DFT results

Calculations on Cd2 Hg2 S5 Zn1 (space group Imm2, no. 44) with SCAN (remark: doubtful: it includes the strain energy of another functional's geometry) yield a formation energy of -0.55 eV/atom.

Calculations on Hf2InC MAX phase (space group P6_3/mmc, no. 194) with PBE yield a density of states within about 0.2 eV of the Fermi level of 0.247 states/eV per atom.

With RPBE, we obtain for NiAs-type MnSb (space group P6_3/mmc, no. 194) (NM calculation) a calculated band gap of 0.00 eV.

Measurements on MgCuSn (F-43m) find a volume of 20.09 Å³/atom (diffraction). Calculations on MgCuSn (space group F-43m) with PBEsol yield a volume of 19.4 Å³/atom.

With r²SCAN, we obtain for PdAl (space group Pm-3m) (on the lattice of PdCu) a density of states within about 0.2 eV of the Fermi level of 0.287 states/eV per atom, a mean Fermi velocity of 10.57 10⁵ m/s, a shear modulus (Hill average) of 75.04 GPa, a Young's modulus (Hill average) of 203.3 GPa, an elastic constant C11 of 283.5 GPa and an elastic constant C12 of 208.7 GPa.

Calculations on Bi1 O4 V1 (space group Cmmm, no. 65) with PBE+U (remark: doubtful: the gap is so narrow that the bands may be inverted) yield a mean electron effective mass of 0.48 m_e.

With PET-MAD-S 1.6 (machine-learned potential), we obtain for Pb3Sn (space group P-4m2) a lowest optical phonon at the zone centre (negative if imaginary) of 13.58 cm⁻¹.

Calculations on Mn1 Se2 (space group Pa-3, no. 205) (NM calculation) with PBE (remark: doubtful) yield a density of states within about 0.4 eV of the Fermi level of 1.317 states/eV per atom.

Calculations on Al2 Fe1 La3 O9 (space group Cmmm, no. 65) (+4.5% (001) biaxial strain, out-of-plane dimension fixed) with LDA yield a net magnetic moment of 0.28 μB/atom.

With PBEsol, we obtain for an isolated sheet of Ni1 O4 Pt1 a lattice constant a of 2.961 Å, a lattice constant b of 5.116 Å, a mean distance to the nearest neighbour of 1.908 Å, a height between the outermost atoms of 1.914 Å, a shortest distance from O to its first shell of neighbours of 1.877 Å and a longest distance from O to its first shell of neighbours of 2.003 Å.

With PET-OMat-S (machine-learned potential), we obtain for ZrCo3P2 (space group P6/mmm) a formation energy of -0.72 eV/atom.

As measured, Cd1 Cl2 (phase not stated) has a band gap of 6.7 eV (35 K, approximate, onset of interband transition above exciton peak, reflectance). Calculations on Cd1 Cl2 (space group P-4m2, no. 115) with PBE+D3(BJ) yield a calculated band gap of 2.98 eV.